Computed values

Q: What does HSE06 hybrid DFT give for TaTl3S4 (space group I-43m)?
A: The volume is 29.7 Å³ per atom.
Experimentally, TaTl3S4 (I-43m) has a volume of 28.20 Å³/atom (diffraction).

Q: What does r2SCAN meta-GGA give for CsGdZnTe3 (space group Cmcm)?
A: The volume is 37.4 Å³ per atom.
Measurements on it find a volume of 35.98 Å³/atom (153 K, diffraction).

Q: What does revPBE+D3 give for ZnWO4 (space group P2/c)?
A: The highest Γ-point phonon frequency including LO-TO splitting is 876 cm^-1.

Task: estimate the vdW-DF-cx result for Mn2Al3Si3O11(OH)3 (space group P21/m).
Answer: lattice parameter a 8.657 Å, lattice constant b 5.764 Å, cell parameter along the c axis 9.673 Å and lattice angle β 109.09 deg

Q: What does rev-vdW-DF2 give for α-gallium fluoride?
A: The volume is 11.7 Å³ per atom.
In experiments on it, the volume is 11.77 Å³/atom (293 K, diffraction).

Task: estimate the vdW-DF-cx result for C15 Pt2La (space group Fd-3m).
Answer: enthalpy of formation -1.09 eV atom⁻¹

Task: estimate the BLYP result for CoSb3 (cobalt triantimonide) (space group Im-3).
Answer: bulk elastic modulus 68 GPa
As measured, CoSb3 (Im-3) has a bulk modulus of 82 GPa (skutterudite, 298 K, 95% dense).

Q: What does HSE06 hybrid DFT give for M'-type yttrium tantalate?
A: The enthalpy of formation is -3.40 eV atom⁻¹.
In experiments on YTaO4 (P2/c), the formation enthalpy is -2067 kJ/mol (M' monoclinic, powder, 298 K, oxide melt solution calorimetry with literature oxide enthalpies).

Q: What does optB86b-vdW give for zinc-blende ZnSe (space group F-43m)?
A: The enthalpy of formation is -0.68 eV atom⁻¹.
Experiment gives it a formation enthalpy of -164.5 kJ/mol, or -0.8525 eV/atom (α, 298.15 K, vapour pressure).

Q: What does PBEsol-1/2 give for Zr2Ba3S7 (space group P42/mnm) (r2SCAN+rVV10 optimized structure)?
A: The calculated smallest valence-to-conduction band separation at the same k-point is 1.89 eV.
As measured, it has a band gap of 1.28 eV (single crystal, 295 K, photoluminescence peak).

Q: What does DFT (PBE) give for alpha-Ta2C (space group P-3m1)?
A: The enthalpy of formation is -0.62 eV atom⁻¹.
Measurements on Ta2C (P-3m1) find a formation enthalpy of -51 kcal/mol (298 K).

Task: estimate the DFT (PBE) result for zinc-blende mercury selenide (remark: without LO-TO splitting).
Answer: highest-frequency Γ mode without LO–TO splitting 110 cm^-1
Experiment gives it a highest zone-centre phonon of 133 cm⁻¹ (90 K, Raman scattering).

Task: estimate the vdW-DF-cx result for Cu2Y (space group Imma).
Answer: volume 17.3 Å³ per atom
In experiments on it, the volume is 18.07 Å³/atom (diffraction).

Task: estimate the PBE0 result for spinel CoCr2O4 (space group Fd-3m).
Answer: volume 10.3 Å³ per atom
Measurements on CoCr2O4 (Fd-3m) find a volume of 10.34 Å³/atom (diffraction).

Task: estimate the BEEF-vdW result for pyrite-type NiS2 (space group Pa-3).
Answer: rigidity modulus μ of the isotropic aggregate 48.7 GPa, isotropic Young's modulus 122 GPa, Poisson coefficient ν in the isotropic approximation 0.250, second-order elastic constant C11 137 GPa, second-order elastic constant C12 53.2 GPa and second-order elastic constant C13 53.2 GPa

Q: What does r²SCAN0 give for hcp magnesium?
A: The lattice parameter a is 3.188 Å and the cell parameter along the c axis is 5.124 Å.
As measured, it has a = 3.209, c = 5.209 Å (hcp, 300 K).